First-principles data

Within DFT-LDA, PbPdO2 [Imma] is found to have a N(E) within ~0.4 eV of EF of 0.092 states/eV per atom. IrPt2Ni5Si8 [Pm] (+2.4% biaxial strain in the (001) plane) was studied in r2SCAN+rVV10, where its N(E) within ~0.4 eV of EF equals 0.258 states/eV per atom, its ΔE vs. the undeformed cell equals 16.44 meV per atom and its half-trace of the in-plane stress tensor (compression negative) equals 8.137 GPa. Within GGA-PBEsol, ordered W0.25Mo0.75Se0.25Te1.75 [Pm] (+1% strain along the [100] axis, no transverse cell relaxation) is found to have a N(E) within ~0.4 eV of EF of 0.362 states/eV per atom. Within SCAN, CuO [P6_3/mmc] (at p = 1 GPa) (remark: doubtful) is found to have a N(E) within ~0.4 eV of EF of 0.831 states/eV per atom. Within GGA-PBEsol, Mo3Al8 [C2/m] is found to have a N(E) within ~0.4 eV of EF of 0.200 states/eV per atom. Within GGA-PBE, InAg3O2 [Cmme] is found to have a N(E) within ~0.4 eV of EF of 0.135 states/eV per atom. Within GGA-PBEsol, hexagonal FeGe (ferromagnetically ordered) is found to have a N(E) within ~0.4 eV of EF of 0.811 states/eV per atom, a spin polarisation of the electronic states near the Fermi level of -53.33 % and a max. atomic spin moment ms of 1.346 μB. Experiment gives FeGe (B35-type hexagonal kagome (CoSn type), P6/mmm) an ordered moment of 1.5 μB (single crystal, for Fe, neutron scattering). NbO2 [C2/m] (under biaxial strain of -1.2% in the (100) plane) was studied in GGA-PBEsol, where its N(E) within ~0.4 eV of EF equals 0.306 states/eV per atom, its ΔE vs. the undeformed cell equals 2.209 meV per atom and its half-trace of the in-plane stress tensor (compression negative) equals -2.311 GPa. Cu6S5Te [P3m1] was studied in GGA-PBE, where its N(E) within ~0.4 eV of EF equals 0.785 states/eV per atom. Within WC, Na4Fe3ZnAs4 [Pmm2] is found to have a N(E) within ~0.4 eV of EF of 0.643 states/eV per atom, a spin polarisation of the electronic states near the Fermi level of -29.90 % and a max. atomic spin moment ms of 2.432 μB. Within DFT-LDA, MnS2 [Pa-3] is found to have a N(E) within ~0.4 eV of EF of 0.753 states/eV per atom, a spin polarisation of the electronic states near the Fermi level of -91.96 % and a max. atomic spin moment ms of 1.045 μB. As measured, MnS2 (pyrite, Pa-3) has an ordered moment of 5 μB (for Mn). VSeTe [P-6m2] (ordered P-6m2 structure with 5% unlike-atom pairs) was studied in DFT-LDA, where its N(E) within ~0.4 eV of EF equals 0.624 states/eV per atom, its spin polarisation of the electronic states near the Fermi level equals -18.25 %, its max. atomic spin moment ms equals 1.008 μB and its configurational energy relative to the ordered P-6m2 structure containing 30% unlike pairs equals -8.050 meV per atom. LiCuZr4Sb6 [I-42m] (-2% uniaxial strain along [110]) was studied in vdW-DF-cx, where its N(E) within ~0.4 eV of EF equals 0.554 states/eV per atom and its uniaxial stress (+ tensile, − compressive) equals -1.485 GPa. Within GGA-PBE, Ge4WPbO8 [P2/m] is found to have a N(E) within ~0.4 eV of EF of 0.165 states/eV per atom. Within r²SCAN, Ta2NbN3 [Imm2] (ordered Imm2 structure with 50% unlike-atom pairs) is found to have a N(E) within ~0.4 eV of EF of 0.058 states/eV per atom. Li2Fe3TeO8 [P6_3mc] (under biaxial strain of +1.5% in the (0001) plane) was studied in GGA-PBE (remark: doubtful), where its N(E) within ~0.4 eV of EF equals 0.487 states/eV per atom.